Computed values

BaScAu (P4/nmm), (100) surface, 14.5 Å film by r²SCAN => workfunction 2.48 eV
tristrontium dibismuthide (P-3m1, #164), (11-20) surface, 8.4 Å film by PET-OMAD-S (machine-learned potential) => surface formation energy 0.46 J/m^2
Ca2MgGa3Al4 (P-4m2, #115), neutral vacant Ca site, 30-atom cell by MS0 => electronic DOS in a window of about ±0.4 eV centered on the Fermi energy 0.252 states/eV per atom
Pt2SnBi, film with its surfaces parallel to the (001) planes, about 15 Å thick ({10-10} on the underlying hexagonal axes), with Sb for the outermost Bi by GGA-PBEsol => calculated electronic band gap 0.00 eV
Li2HfTeO6 (R3, #146), N incorporated on the O sublattice (4-fold site), 1 in 24 by r²SCAN => calculated largest Eg near the Fermi energy 1.627 eV, calculated gap between the highest occupied and lowest unoccupied levels 1.627 eV [observed: undoped Li2HfTeO6 (R3): band gap = 3.98 eV (powder)]
BeCu2SiSe4 (I-42m) by GGA-PBEsol => calculated largest Eg near the Fermi energy 0.598 eV, calculated gap between the highest occupied and lowest unoccupied levels 0.598 eV
Nb2Rh2InSb (I-42d, #122) by r²SCAN => directional harmonic mean hole mass ⟨1/mh*⟩⁻¹ 0.294 m_0
PtNi2Al3 (P4/mmm), Pb substituting for Al (14-fold site), 1 in 12 by HSE => electronic DOS in a window of about ±0.4 eV centered on the Fermi energy 0.277 states/eV per atom
Mn2Zn5 (C2/c), (001) surface, 10.2 Å film by r²SCAN+rVV10 (remark: not the ground state) => workfunction 3.95 eV
Co3PtNi3 (P6_3/m, #176), (0001) surface, 8.2 Å film by GGA-PBEsol => calculated electronic band gap 0.00 eV
IrB3 (P-6m2, #187), neutral vacant Ir site, 72-atom cell, Ir-rich by HSE (remark: doubtful: it includes the strain energy of another functional's geometry) => E_f 0.34 eV
IrAuSn4 (P4/mmm, #123), (101) surface, 11.3 Å film by HSE => calculated electronic band gap 0.00 eV
Mg4Sc5Au (P4/mmm, #123) by HSE => electronic DOS in a window of about ±0.4 eV centered on the Fermi energy 0.670 states/eV per atom
ordered Hf2.5Ti1.5CN2 (P1, #1) by HSE (remark: doubtful: it includes the strain energy of another functional's geometry) => energy of mixing ΔE_mix (reference states: Hf4CN2 and Ti4CN2, both in space group P1) 44.45 meV/atom
Ru2Rh2Co3 (Cm, #8) by GGA-PBEsol => a 4.531 Å, b-axis lattice constant 2.617 Å, c-axis length 14.70 Å, volumetric mass density 11.20 g/cm^3, mean distance to the closest neighbouring atom 2.536 Å, Rh–neighbour distance averaged over the 12 closest atoms 2.610 Å
Sn2SbSe4 (Fdd2, #43) by rMS-RPBEl (remark: doubtful: it includes the strain energy of another functional's geometry) => ΔHf -0.22 eV per atom
silver tricyanomethanide (Ima2, #46), In incorporated on the Ag sublattice, 1 in 4 by rVV10 => a 7.906 Å, b-axis lattice constant 10.22 Å, c-axis length 6.475 Å, average distance from the dopant site to its 3 nearest neighbors 2.755 Å, relative change in volume per atom 6.412 %
Zr3NbSe8 (R-3m, #166) by TM => electronic DOS in a window of about ±0.4 eV centered on the Fermi energy 0.349 states/eV per atom
CuInSnSe4 (Imma, #74) by HSE => ΔHf -0.48 eV per atom
SrNi2Ge (R-3m, #166), (10-10) surface, 9.4 Å film by HISS (remark: doubtful) => electronic DOS in a window of about ±0.2 eV centered on the Fermi energy 0.278 states/eV per atom
ordered Zr0.5Ti0.5SiSe (P4mm, #99), neutral Si antisite on the Se site (4-fold site), 24-atom cell by LAK => calculated gap between the highest occupied and lowest unoccupied levels 0.000 eV
spinel manganese gallate by GGA-PBEsol (remark: not the ground state) => magnetization M 0.71 Bohr magnetons per atom
Ca2GaSi (Amm2, #38), (010) surface, 8.8 Å film by GGA-PBEsol => surface formation energy 1.00 J/m^2
TaPt2 (Pnma, #62), (001) surface, 12.8 Å film by SevenNet-0 (machine-learned potential) => surface formation energy 1.51 J/m^2
Co6HfZr2Si6 (I4/mmm, #139), Ni incorporated on the Co sublattice (site 2 of 2), 16.7% Ni by PBEsol+DMFT => largest paramagnetic-state d-shell local moment at long times 0.376 μB, largest instantaneous d-electron local moment 1.380 μB
ZrNiCuAl (P-6m2, #187), Hf incorporated on the Zr sublattice (8-fold site), 1 in 8 by GGA-PBEsol => substitution energy E_sub 0.05 eV
RuAl8 (I4/mmm, #139), (100) surface, 12.6 Å film by HSE => electronic DOS in a window of about ±0.2 eV centered on the Fermi energy 0.319 states/eV per atom
RhGe (Pnma), (001) surface, 12.9 Å film by optB88-vdW => electronic DOS in a window of about ±0.2 eV centered on the Fermi energy 0.462 states/eV per atom
Ir3Ni (Pmmm, #47), (110) surface, 4.4 Å film by HSEsol (remark: doubtful: it includes the strain energy of another functional's geometry) => surface formation energy 2.79 J/m^2
Y5Co2Si (Fmmm), Hf substituting for Y (5-fold site), 1 in 20 by r²SCAN-L (remark: doubtful: it includes the strain energy of another functional's geometry) => substitution energy E_sub 0.30 eV
ordered Mg0.2Hg0.8Te (R3m, #160), (010) surface, 6.9 Å film by HISS (remark: doubtful: the cell's symmetry or starting geometry may have kept it from a lower structure) => electron affinity χ 3.79 eV
ceria, film with its surfaces parallel to the (111) planes, about 9 Å thick, with Se for the outermost O by HSE => ionization potential (IP) 7.32 eV